When Co$_2$Cs$_2$O$_6$Pa in P2$_1$/m is calculated with r2SCAN+U, the average electron effective mass is 11.00 m₀.

We ran r2SCAN meta-GGA on Y6IrIn2 in Amm2 and found that its magnetic moment is 0.25 μB/atom.

When SrRuSn4 in I4/mcm is calculated with r2SCAN meta-GGA, the L* value is 67, the CIELAB a* is 4, the b* is -7 and the chroma (C*$_{ab}$) is 8.

We ran r2SCAN meta-GGA on La2Au4Al3Sn in P-4m2 and found that its plasma frequency is 5.02 eV, its root mean square (RMS) electron velocity on the Fermi surface is 6.61 ×10⁵ m/s, its ρ$_{0λ}$ product is 13.7 ×10⁻¹⁶ Ω m², its smallest intraband plasma frequency is 4.19 eV, its ħω_p (max) is 5.38 eV and its figure of merit ρλ along the optimal transport axis is 12.0 ×10⁻¹⁶ Ω m².

When lithium tetrahydridoborate (LiBH$_4$) in Pnma is calculated with r2SCAN meta-GGA, the shear modulus μ is 5.0 GPa, the Young's modulus E is 13.6 GPa, the Poisson's ratio ν is 0.35, the density is 0.70 g/cm³, the incompressibility K is 13.4 GPa and the elastic anisotropy (universal index) is 5.1. Experiment gives LiBH4 (Pnma) a density of 0.66 g/cm³ (orthorhombic) and a bulk modulus of 14.5 GPa.

We ran r2SCAN meta-GGA on Na$_2$O$_6$TeZn$_2$ in C2/m and found that its C11 is 178 GPa, its C12 is 99.1 GPa, its C13 is 28.0 GPa, its C22 is 250 GPa, its C23 is 33.0 GPa and its C33 is 120 GPa.

When Rb$_3$ScTe$_6$Y$_2$ in C2/m is calculated with r2SCAN+rVV10, the 4p-projected electron count per Rb site in the occupied bands is 6.0, the normalized first moment of the occupied Rb 4p projected density of states about the VBM is -11.33 eV, the 4d-projected electron count per Y site in the occupied bands is 1.8, the 3d-projected electron count per Sc site in the occupied bands is 1.6, the normalized first moment of the occupied Sc 3d projected density of states about the VBM is -1.86 eV and the 5s-projected electron count per Te site in the occupied bands is 1.8.

When MnSb$_3$ in Im-3 is calculated with r2SCAN+rVV10, the magnetic moment is 0.00 μB/atom.

We ran r2SCAN meta-GGA on CoNi$_4$V$_3$ in I4/mmm and found that its unscreened intraband plasma energy is 4.00 eV, its minimum unscreened ħω_p over polarizations is 2.82 eV, its lowest plasmon frequency is 13.86 eV, its LSPR quality factor −ε′/ε″ (λ = 633 nm) is 0.05, its solar absorptance of an opaque sample is 35 % and its daylight transmission at 10 nm thickness is 12 %.

When Sr3Ag4Sn4 in Immm is calculated with r2SCAN meta-GGA, the plasma frequency is 3.94 eV, the root mean square (RMS) electron velocity on the Fermi surface is 6.51 ×10⁵ m/s, the ρ$_{0λ}$ product is 21.2 ×10⁻¹⁶ Ω m², the smallest intraband plasma frequency is 3.44 eV, the ħω_p (max) is 4.26 eV and the figure of merit ρλ along the optimal transport axis is 18.2 ×10⁻¹⁶ Ω m².

We ran r2SCAN meta-GGA on the 99Ru Mössbauer spectrum of LuRu4B4 in I41/acd and found that its Ru isomer shift relative to Ru metal is -0.21 mm/s, its ruthenium nuclear quadrupole coupling e²Qq is -0.44 mm/s, its V$_{zz}$(Ru) is -5.67 ×10²¹ V/m² and its Ru quadrupolar asymmetry parameter η$_Q$ is 0.88.

We ran r2SCAN meta-GGA on LiO$_{12}$P$_4$Sm in C2/c and found that its shortest P–O bond length is 1.49 angstrom, its shortest Li–O bond length is 1.95 angstrom and its shortest Sm–O bond length is 2.35 angstrom.